DFT results

| crystal | space group | case | method | remark | result | observed |
|---|---|---|---|---|---|---|
| Zn2SiO4 | I-42d | Na substituting for Si, 1 in 6 | r2SCAN-L | - | total spin moment m$_{s}$ of the cell 3 μ_B; maximum spin magnetic moment on a single atom 0.502 μ_B | - |
| Mg$_{10}$Ag$_{12}$CdPb | C2/m, no. 12 | - | DFT (r2SCAN) | doubtful | ΔH$_{mix}$ relative to Mg$_{5}$Ag$_{6}$Pb (Immm) and Mg$_{5}$Ag$_{6}$Cd (Immm) 1.181 meV atom⁻¹ | - |
| (100)-oriented NbW$_{3}$Mo$_{6}$ surface | P2$_{1}$/m, no. 11 | 14.9 Å thick film | DFT (PBEsol) | - | surface formation energy 3.48 J m-2 | - |
| SrSiO$_{3}$ (strontium metasilicate) | P$\bar{1}$, no. 2 | - | DFT (r2SCAN) | - | unit-cell parameter a 6.954 Å; lattice constant b 6.966 Å; c lattice constant 9.711 Å | a = 6.874, b = 6.894, c = 9.717 Å (on the paper's own axes) |
| Ca$_{4}$Pd$_{2}$N | I4/mmm, no. 139 | $\mathrm{F_{N}}$, substitution level 1/5 | DFT (PBEsol) | - | near-Fermi-level density of states (DOS, window half-width ≈ 0.4 eV) 0.454 states/eV per atom | - |
| Ir2HgO6 | P-31m | - | hybrid DFT (HSE06) | - | maximum spin magnetic moment on a single atom 1.039 μ_B | - |
| Sc6Zr2Ag | - | (10-10) film, about 15 Å thick (on the ordered crystal's own axes) | DFT (r2SCAN) | - | near-Fermi-level density of states (DOS, window half-width ≈ 0.2 eV) 1.367 states/eV per atom | - |
| (100)-oriented SrPdMnGe$_{2}$ surface | I$\bar{4}$m2, no. 119 | 8.5 Å thick film | DFT (r2SCAN) | - | total magnetic moment per atom 0.68 Bohr magnetons per atom | - |
| Ga$_{2}$Al$_{3}$O$_{8}$ | C2/m, no. 12 | - | DFT (PBEsol) | - | formation energy from the elements -2.49 eV/atom | - |
| ScFe$_{2}$Al$_{4}$ | I4/mmm, no. 139 | - | hybrid DFT (HSE06) | - | near-Fermi-level density of states (DOS, window half-width ≈ 0.4 eV) 0.383 states/eV per atom; near-E$_{F}$ spin polarization -19.74 %; maximum spin magnetic moment on a single atom 2.836 μ_B | - |
| LiCe2O3H | Immm | (100) surface, 3.4 Å film | DFT (PBEsol) | - | surface formation energy 0.92 J m-2 | - |
| LaScGeO5 | C2/c | Y substituting for La, 1 in 4 | hybrid DFT (HSE06) | - | unit-cell parameter a 6.856 Å; lattice constant b 9.222 Å; c lattice constant 7.275 Å; mean dopant-site bond length (CN = 7) 2.433 Å; volumetric strain based on volume per atom -1.600 % | - |
| La$_{2}$Au$_{3}$Cu | Pmm2, no. 25 | neutral $\mathrm{Cu_{Au}}$ (next to 3 Au), pure-element reservoirs, 24-atom supercell | PET-MAD-S 1.6 (machine-learned potential) | - | formation energy E$_{f}$ 0.91 eV | - |
| CaBiS2Cl | C2/m | - | MACE-MPA-0 (machine-learned potential) | without LO-TO splitting | highest Γ-point phonon frequency 310 cm-1 | - |
| NbTi$_{5}$C$_{6}$ | C2/m, no. 12 | - | r2SCAN+SOC | - | near-Fermi-level density of states (DOS, window half-width ≈ 0.4 eV) 0.199 states/eV per atom | - |
| TaReSi | P$\bar{6}$2m, no. 189 | - | MS1 | - | near-Fermi-level density of states (DOS, window half-width ≈ 0.2 eV) 0.661 states/eV per atom | - |
| MgScPd4Sn2 | R-3m | (11-20) surface, 9.1 Å film | r2SCAN+SOC | doubtful: it includes the strain energy of another functional's geometry | surface formation energy 1.07 J m-2 | - |
| Zr$_{3}$Mn$_{2}$Zn | P4/mmm, no. 123 | - | DFT (PBEsol) | without LO-TO splitting | highest Γ-point phonon frequency 239 cm-1 | - |
| Au$_{2}$Zn$_{3}$Sn$_{2}$ | P6$_{3}$/mmc, no. 194 | - | DFT (r2SCAN) | - | near-Fermi-level density of states (DOS, window half-width ≈ 0.4 eV) 0.309 states/eV per atom | - |
| In2Ga3AlSb6 | P-4m2 | Si substituting for Sb (site 1 of 3), 1 in 12 | DFT (r2SCAN) | - | ΔE$_{sub}$ 1.19 eV | - |
| KLiCdO$_{2}$ | C2/m, no. 12 | - | vdW-DF-C09 | - | CBM effective mass 0.37 m_0 | - |
| AuCoS$_{2}$ | R$\bar{3}$m, no. 166 | $\mathrm{Ni_{Co}}$, substitution level 1/7 | DFT (r2SCAN) | - | unit-cell parameter a 3.364 Å; c lattice constant 20.73 Å; mean dopant-site bond length (CN = 6) 2.292 Å; volumetric strain based on volume per atom 0.625 % | - |
| Mo$_{4}$S$_{2}$Te$_{3}$Se$_{3}$ | Pm, no. 6 | - | SCAN+rVV10 | - | calculated band gap E$_{g}$ 0.78 eV | - |
| Mg$_{3}$Sc$_{4}$Cu | P4/mmm, no. 123 | $\mathrm{Cd_{Mg}}$ (13-fold site), substitution level 1/12 | DFT (LDA) | doubtful: it includes the strain energy of another functional's geometry | ΔE$_{sub}$ -0.72 eV | - |